DFT results

Crystal, Space group, Case, Method, Result, lab value
antifluorite Rb2Se, Fm-3m, +0.75% biaxial strain in the (001) plane, PBEsol, Voigt–Reuss–Hill shear modulus 7.02 GPa; Young's modulus (Voigt–Reuss–Hill average) 18.22 GPa; ΔE vs. the undeformed cell 0.328 meV atom⁻¹; half-trace of the in-plane stress tensor (compression negative) 0.225 GPa; Voigt-Reuss-Hill Poisson ratio ν_VRH 0.297, -
rock-salt SrO, Fm-3m, at 12 GPa, PBEsol, Voigt–Reuss–Hill shear modulus 71.98 GPa; Young's modulus (Voigt–Reuss–Hill average) 185.4 GPa; single-crystal elastic constant C11 302.6 GPa; single-crystal elastic constant C12 67.64 GPa; single-crystal elastic constant C44 51.28 GPa, "SrO (Fm-3m) at ambient pressure: shear modulus = 58.7 GPa (300 K, Hill average of single-crystal elastic constants), C12 = 47 GPa; SrO (cubic, Fm-3m) at ambient pressure: Young's modulus = 143 GPa (293 K, polycrystal average from single-crystal data); SrO (rock salt, Fm-3m) at ambient pressure: C44 = 59 GPa (single crystal); SrO (rocksalt, Fm-3m) at ambient pressure: C11 = 170 GPa"
WMoRhAl5, "P4/mmm, tetragonal", -, PET-OMat-S (machine-learned potential), Voigt–Reuss–Hill shear modulus 65.78 GPa; Young's modulus (Voigt–Reuss–Hill average) 172.9 GPa; single-crystal elastic constant C11 214.3 GPa; single-crystal elastic constant C12 153.8 GPa; single-crystal elastic constant C13 94.76 GPa; single-crystal elastic constant C33 283.4 GPa, -
half-Heusler HfNiSn, F-43m, -, PET-OMAD-S (machine-learned potential), Voigt–Reuss–Hill shear modulus 70.10 GPa; Young's modulus (Voigt–Reuss–Hill average) 176.7 GPa; single-crystal elastic constant C11 234.7 GPa; single-crystal elastic constant C12 66.71 GPa; single-crystal elastic constant C44 62.10 GPa; Voigt-Reuss-Hill Poisson ratio ν_VRH 0.260, "shear modulus = 65.9 GPa (half-Heusler, isotropic polycrystal, printed as c44, RUS), Young's modulus = 161.1 GPa (half-Heusler, polycrystal, hot-pressed, RUS), Poisson's ratio = 0.223 (half-Heusler, polycrystal, hot-pressed)"
ordered AlSb0.75P0.25, "P-43m, cubic", -, PBE, Voigt–Reuss–Hill shear modulus 32.24 GPa; Young's modulus (Voigt–Reuss–Hill average) 81.08 GPa; max. Γ phonon freq. (computed cell) 350.5 cm-1; formation energy referenced to the F-43m phases of AlSb and AlP 51.22 meV atom⁻¹; Voigt-Reuss-Hill Poisson ratio ν_VRH 0.258; Vickers hardness (empirical model) 4.868 GPa, -
ZrGeC2, P3m1, -, PBEsol, Voigt–Reuss–Hill shear modulus 54.45 GPa; Young's modulus (Voigt–Reuss–Hill average) 145.8 GPa; single-crystal elastic constant C11 256.3 GPa; single-crystal elastic constant C12 93.25 GPa; single-crystal elastic constant C13 113.2 GPa, -
GaBPSb, "P3m1, trigonal", -1.5% [0001] uniaxial strain, PBEsol, Voigt–Reuss–Hill shear modulus 65.79 GPa; Young's modulus (Voigt–Reuss–Hill average) 161.1 GPa; single-crystal elastic constant C11 195.8 GPa; single-crystal elastic constant C12 51.50 GPa; single-crystal elastic constant C13 32.52 GPa, -
KCl, -, at 2 gigapascals, PET-OMAD-S (machine-learned potential), Voigt–Reuss–Hill shear modulus 11.31 GPa; Young's modulus (Voigt–Reuss–Hill average) 29.89 GPa; single-crystal elastic constant C11 65.96 GPa; single-crystal elastic constant C12 8.89 GPa; single-crystal elastic constant C44 5.39 GPa; Voigt-Reuss-Hill Poisson ratio ν_VRH 0.322, "KCl (Fm-3m) at ambient pressure: shear modulus = 9.51 GPa (isotropic average of measured elastic constants), Young's modulus = 24 GPa (298 K, forged single crystal), C12 = 7.05 GPa (adiabatic); KCl (rock salt, Fm-3m) at ambient pressure: Poisson's ratio = 0.273 (single crystal, 298 K, Hill average of single-crystal elastic constants, ultrasonic pulse); KCl (rock-salt, Fm-3m) at ambient pressure: C44 = 6.2 GPa (single crystal, 293 K); KCl (sylvite, Fm-3m) at ambient pressure: C11 = 40.95 GPa (single crystal, 298 K)"
D022 VAl3, I4/mmm, -, PET-OMAD-S (machine-learned potential), Voigt–Reuss–Hill shear modulus 91.05 GPa; Young's modulus (Voigt–Reuss–Hill average) 216.1 GPa; single-crystal elastic constant C11 217.0 GPa; single-crystal elastic constant C12 92.65 GPa; single-crystal elastic constant C13 42.11 GPa; single-crystal elastic constant C33 247.5 GPa, -
ordered Sc0.5In0.5N, "P4/mmm, tetragonal", -, PET-OMAD-S (machine-learned potential), Voigt–Reuss–Hill shear modulus 116.2 GPa; Young's modulus (Voigt–Reuss–Hill average) 287.4 GPa; single-crystal elastic constant C11 369.2 GPa; single-crystal elastic constant C12 71.21 GPa; single-crystal elastic constant C13 116.2 GPa; single-crystal elastic constant C33 291.2 GPa, -
rock-salt KH, -, -, PET-OMAD-S (machine-learned potential), Voigt–Reuss–Hill shear modulus 10.78 GPa; Young's modulus (Voigt–Reuss–Hill average) 25.75 GPa; single-crystal elastic constant C11 30.97 GPa; single-crystal elastic constant C12 5.63 GPa; single-crystal elastic constant C44 9.67 GPa; max. Γ phonon freq. (computed cell) 756.3 cm-1, -
rock-salt PbTe, -, -, PBE, Voigt–Reuss–Hill shear modulus 24.38 GPa; Young's modulus (Voigt–Reuss–Hill average) 60.50 GPa; single-crystal elastic constant C11 105.8 GPa; single-crystal elastic constant C12 5.43 GPa; single-crystal elastic constant C44 14.35 GPa, "shear modulus = 22 GPa (cubic, polycrystal, 293 K, isotropic average from single-crystal data), Young's modulus = 58 GPa, C11 = 107 GPa (rocksalt), C12 = 7.64 GPa (altaite, 298 K), C44 = 13 GPa (302 K, ultrasonic pulse-echo)"
Sc2AlN3, "P-3m1, trigonal", -, PBEsol, Voigt–Reuss–Hill shear modulus 160.3 GPa; Young's modulus (Voigt–Reuss–Hill average) 388.9 GPa; single-crystal elastic constant C11 455.0 GPa; single-crystal elastic constant C12 123.3 GPa; single-crystal elastic constant C13 97.42 GPa, -
AlSb, -, "biaxial ε_∥ = +0.5%, (001) plane", PBEsol, Voigt–Reuss–Hill shear modulus 29.14 GPa; Young's modulus (Voigt–Reuss–Hill average) 73.85 GPa; ΔE vs. the undeformed cell 0.330 meV atom⁻¹; half-trace of the in-plane stress tensor (compression negative) 0.396 GPa; Voigt-Reuss-Hill Poisson ratio ν_VRH 0.267, "unstrained AlSb (F-43m): shear modulus = 32.5 GPa (isotropic average), Young's modulus = 83 GPa (polycrystal, 298 K); unstrained AlSb (zincblende, F-43m): Poisson's ratio = 0.33"
TiTaNbC3, "I4mm, tetragonal", -, MACE-MPA-0 (machine-learned potential), Voigt–Reuss–Hill shear modulus 208.3 GPa; Young's modulus (Voigt–Reuss–Hill average) 514.4 GPa; single-crystal elastic constant C11 591.5 GPa; single-crystal elastic constant C12 235.4 GPa; single-crystal elastic constant C13 146.3 GPa; single-crystal elastic constant C33 668.2 GPa, -
NaI, "Fm-3m, cubic", -, LDA, Voigt–Reuss–Hill shear modulus 10.71 GPa; Young's modulus (Voigt–Reuss–Hill average) 27.43 GPa; single-crystal elastic constant C11 44.62 GPa; single-crystal elastic constant C12 8.95 GPa; single-crystal elastic constant C44 7.51 GPa, "shear modulus = 8.4 GPa, Young's modulus = 22 GPa, C11 = 30.25 GPa, C12 = 9 GPa (single crystal), C44 = 7.33 GPa (cubic, single crystal)"